DFT results

compound; symmetry; system; theory; remark; result; lab value
TiTaGaC; P-3m1, no. 164; -; PET-MAD-S 1.6 (machine-learned potential); -; volume 14 Å³ per atom; -
TlIn4I5; R-3m, no. 166; -; r2SCAN meta-GGA; -; formation energy -0.7 eV per atom; -
Hf5ZrZn2O2; Amm2, no. 38; -; r2SCAN+SOC; -; density of electronic states g(E) within roughly 0.2 eV on either side of the Fermi level 0.550 states/eV per atom; -
Ti2PdAuGa4; Amm2, no. 38; at the lattice parameters of Sc2PdAuGa4; TM; -; density of electronic states g(E) within roughly 0.2 eV on either side of the Fermi level 0.703 states/eV per atom; -
C2H8ClNOPb; P-1, no. 2; -; rVV10; doubtful; hole conductivity effective mass (directional harmonic mean) 4.800 m0; -
Pb2Hf2ZrO8; C2/m; at 10 GPa; r2SCAN meta-GGA; -; "length of lattice vector a 11.62 angstrom; cell parameter along the b axis 6.318 angstrom; lattice parameter c 5.453 angstrom; mass density 8.776 g/cm3; mean distance to the closest neighbouring atom 2.092 angstrom; shortest O nearest-neighbour distance 2.015 angstrom"; -
cadmium indate; R3m, no. 160; -; HSE06 hybrid DFT; -; calculated energy band gap 1.9 eV; -
HfZr2CoNi2Al3; Amm2, no. 38; biaxially strained by +2% in the (001) plane, cell otherwise fixed; SOGGA; -; calculated energy band gap 0.0 eV; -
HfTi2Te6; P-31c, no. 163; -; DFT-LDA; doubtful: it includes the strain energy of another functional's geometry; formation energy -0.7 eV per atom; -
IrPd5Si3; I-4m2, no. 119; -; PET-OMat-S (machine-learned potential); -; "Voigt–Reuss–Hill shear modulus 55.89 GPa; Hill-averaged Young's modulus 150.7 GPa; C11 239.7 GPa; C12 143.4 GPa; C13 114.8 GPa; C33 263.9 GPa"; -
AgZnAlSe3; Cc, no. 9; -; r2SCAN meta-GGA; -; electron effective mass 0.15 m0; -
RbHg2InTe4; I222, no. 23; -; evGW@r2SCAN; -; calculated minimum direct band gap 2.694 eV; -
HgZn3S4; R3m, no. 160; -; PET-OMat-S (machine-learned potential); -; volume 22 Å³ per atom; -
BaTiS4; C2/c; +1% biaxial strain in the (100) plane; DFT (PBEsol); -; volume 27 Å³ per atom; -
InH3; R-3c; at 10 GPa; PBEsol+D3(BJ); -; calculated energy band gap 0.0 eV; -
MnFeRhGe; F-43m, no. 216; (111) in-plane biaxial strain of -0.8%; PBEsol+DMFT; -; "maximum long-time d-shell magnetic moment in the paramagnetic phase 3.425 Bohr magnetons; highest instantaneous on-site magnetic moment of the d electrons 3.610 Bohr magnetons"; -
MgSn3O4; P4mm, no. 99; external pressure of 1 GPa; r2SCAN+D3(BJ); -; electron effective mass 0.42 m0; -
KBa2O6Br; R-3, no. 148; at the lattice parameters of KBa2O6I; r2SCAN50; -; "calculated minimum direct band gap 6.952 eV; median energy of optical transitions 14.42 eV"; -
Ti2NbVO8; P2/m, no. 10; (001) in-plane biaxial strain of +0.5%; r2SCAN meta-GGA; -; "max. atomic spin moment m_s 1.724 Bohr magnetons; energy difference ΔE with respect to the unstrained lattice 0.175 meV atom⁻¹; average in-plane normal stress (+ tensile, − compressive) 0.751 GPa"; -
BaLaNO; Pca21, no. 29; -; AM05; doubtful: it includes the strain energy of another functional's geometry; formation energy -2.0 eV per atom; -
hexagonal lithium peroxide; P63/mmc, no. 194; (10-10) in-plane biaxial strain of -3%; ωB97X; -; calculated energy band gap 10.3 eV; unstrained LiO (P63/mmc): optical gap = 3.0 eV (powder, 295 K, UV/Vis diffuse reflectance)
As2O5; C2/c; -; HSE06 hybrid DFT; -; calculated energy band gap 3.9 eV; -
CrB3; R-3m, no. 166; -; SCAN; -; density of electronic states g(E) within roughly 0.2 eV on either side of the Fermi level 0.336 states/eV per atom; -
cotunnite hafnia; Pnma, no. 62; (001) in-plane biaxial strain of +3%; r2SCAN meta-GGA; -; volume 10 Å³ per atom; unstrained HfO2 (P21/c): volume = 11.53 Å³/atom (diffraction)
La4ScGa3O12; P-1, no. 2; -; HSE06 hybrid DFT; -; "calculated minimum direct band gap 6.182 eV; Voigt–Reuss–Hill shear modulus 87.24 GPa; Hill-averaged Young's modulus 224.3 GPa; polycrystalline Poisson's ratio ν (Hill average) 0.285; polycrystalline longitudinal sound velocity 6.519 km/s; polycrystalline shear wave velocity 3.573 km/s"; -
CoIn2; Fddd, no. 70; +0.75% strain applied along the [001] axis; AM05; -; density of electronic states g(E) within roughly 0.4 eV on either side of the Fermi level 0.954 states/eV per atom; -
YPd; Pnma; -; rVV10; -; formation energy -0.9 eV per atom; YPd (phase not stated): formation enthalpy = -190 kJ/mol (298 K, high temperature calorimetry)
BaCd3O4; Cmmm, no. 65; at the lattice parameters of BaSr3O4; r2SCAN meta-GGA; -; "mean distance to the closest neighbouring atom 2.577 angstrom; average nearest-neighbor distance at the 6-coordinate Cd site 2.598 angstrom"; -
MnFe5Al4; P4/mmm; -; PBEsol+DMFT; -; "maximum long-time d-shell magnetic moment in the paramagnetic phase 1.858 Bohr magnetons; highest instantaneous on-site magnetic moment of the d electrons 2.570 Bohr magnetons"; -
Ag2TaNbO6; R3, no. 146; -; HSE06 hybrid DFT; -; electron effective mass 0.75 m0; -
Sc3Co4Zn; R-3m, no. 166; -; DFT (PBEsol); -; volume 14 Å³ per atom; -
LaYSn2Sb2O12; P31m, no. 157; biaxially strained by +2.25% in the (0001) plane, cell otherwise fixed; r2SCAN meta-GGA; -; "mean distance to the closest neighbouring atom 2.080 angstrom; shortest La nearest-neighbour distance 2.344 angstrom; longest center-to-vertex distance in the La coordination polyhedron 2.344 angstrom"; -